According to r2SCAN+U+rVV10, monoclinic LaFeSnO5 [C2/c] has a net magnetization of 0.00 μ_B/atom.
According to DFT (r2SCAN), monoclinic NiGa2ZrN4 [Cm] has an atomic volume of 11.6 Å3/atom.
According to DFT (r2SCAN), tetragonal TiGaSn [I4/mmm] has an atomic volume of 19.2 Å3/atom.
According to r2SCAN+rVV10, monoclinic ZrO(NO2)2 [P21/m] has a mass density of 2.93 g/cm³, an energy relative to the most stable decomposition products of 288 meV per atom and an E_coh of 5.00 eV atom⁻¹.
At the DFT (r2SCAN) level, monoclinic Sr2LaSi [P21/c] shows an atomic volume of 41.0 Å3/atom.
According to DFT (r2SCAN), orthorhombic InTaO2 [Pmm2] has a net magnetization of 0.00 μ_B/atom.
According to DFT (r2SCAN), orthorhombic Nb4Mn2Be5Si [Amm2] has a bulk modulus B0 of 155 GPa.
At the DFT (r2SCAN) level, orthorhombic TaRhCu [Cmcm] shows a mass density of 12.94 g/cm³, an energy relative to the most stable decomposition products of 41 meV per atom, an E_coh of 6.08 eV atom⁻¹ and a DOS at EF of 0.42 per eV per atom.
Experimentally, Co0.5Ni0.5 (alloy, fcc, Fm-3m) has a saturation moment per atom of 1.173 μB (298 K). Experimentally, CoNi (alloy, Fm-3m) has an ordered moment of 1.8 μB (for Co, neutron diffuse scattering). At the DFT (r2SCAN) level, cubic CoNi [Fd-3m] shows a largest atom-resolved magnetic moment of 1.95 Bohr magnetons, a Js of 1.39 T, a spin polarization ratio at the Fermi energy (absolute value) of 74 % and a magnetic energy difference ΔE = E_other − EFM (lowest-energy other order) of 99 meV per magnetic atom.
According to DFT (r2SCAN), the (001) surface of FeNi2 [Cmcm] has a surface energy γ of 2.14 J m⁻².
At the DFT (r2SCAN) level, monoclinic CuPd2F6 [P21/c] shows an E_f of -1.53 eV atom⁻¹.
According to DFT (r2SCAN), rhombohedral KBa3Ir2NbO12 [R3m] (remark: the magnetic order is undecided) has a net magnetization of 0.00 μ_B/atom.
At the DFT (r2SCAN) level, Cr2CoGa [P4/mmm] (remark: the magnetic order is undecided) shows a net magnetization of 0.03 μ_B/atom.
At the r2SCAN+rVV10 level, trigonal Y2GaP3 [P3m1] shows an E_f of -1.39 eV atom⁻¹.
According to r2SCAN+rVV10, orthorhombic germanium monoxide (GeO) [Pmn21] (ISPIN = 1) has a mass density of 4.80 g/cm³ and an E_coh of 4.67 eV atom⁻¹.
At the r2SCAN+rVV10 level, monoclinic Sc4Se5 [C2/m] shows a theoretical band gap Eg of 0.00 eV.
According to DFT (r2SCAN), orthorhombic Cr6Co3NiSi2C2 [Ima2] has a net magnetization of 0.00 μ_B/atom.
According to r2SCAN+rVV10, YPt2P2 [I4/mmm] (no spin) has a theoretical band gap Eg of 0.00 eV.
At the DFT (r2SCAN) level, hexagonal CmCoGa [P-62m] shows a mass density of 11.49 g/cm³, an energy relative to the most stable decomposition products of 99 meV per atom, an E_coh of 4.08 eV atom⁻¹ and a DOS at EF of 0.89 per eV per atom.
In the lab, CrF3 (R-3c) shows an ordered moment of 3 μB (for Cr, 4.2 K). According to r2SCAN+U, rhombohedral chromium(III) fluoride (CrF3) [R-3c] has a largest atom-resolved magnetic moment of 2.40 Bohr magnetons, a Js of 0.00 T and a magnetic energy difference ΔE = E_other − EFM (lowest-energy other order) of -7 meV per magnetic atom.
At the DFT (r2SCAN) level, Cs5Pt4In [I-4] shows a mass density of 6.67 g/cm³, an energy relative to the most stable decomposition products of 260 meV per atom and an E_coh of 2.85 eV atom⁻¹.
At the r2SCAN+rVV10 level, orthorhombic ZnBe2Se3 [Pna21] shows a mass density of 4.74 g/cm³, an energy relative to the most stable decomposition products of 16 meV per atom and an E_coh of 3.82 eV atom⁻¹.
According to DFT (r2SCAN), monoclinic SrMnN2 [P21/c] has an E_f of -0.81 eV atom⁻¹.
According to DFT (r2SCAN), the (110) surface of NaSrP [P4/nmm] has an ionization potential of 2.95 eV.
According to DFT (r2SCAN), orthorhombic Ta3V [Pnnm] (remark: the magnetic order is undecided) has a net magnetization of 0.00 μ_B/atom.
According to r2SCAN+U, TlFeO(CO3) [Pca21] has a net magnetization of 0.00 μ_B/atom.
According to r2SCAN+rVV10, monoclinic WRh3As5 [P21] has an energy relative to the most stable decomposition products of 104 meV per atom and a DOS at EF of 0.35 per eV per atom.
At the r2SCAN+rVV10 level, NiSi2Sb [P-3] shows an E_f of -0.20 eV atom⁻¹.
According to r2SCAN+rVV10, AgAsSe3 [P-1] has a net magnetization of 0.00 μ_B/atom.
At the DFT (r2SCAN) level, tetragonal V3W5Cu2 [P4mm] shows a net magnetization of 0.00 μ_B/atom.
According to DFT (r2SCAN), trigonal ZnWN2 [P3m1] has a mass density of 11.23 g/cm³, an energy relative to the most stable decomposition products of 39 meV per atom and an E_coh of 5.16 eV atom⁻¹.
According to DFT (r2SCAN), orthorhombic La2ScNiPt2C4 [Pmm2] has a mass density of 8.51 g/cm³, an energy relative to the most stable decomposition products of 85 meV per atom, an E_coh of 6.42 eV atom⁻¹ and a DOS at EF of 0.43 per eV per atom.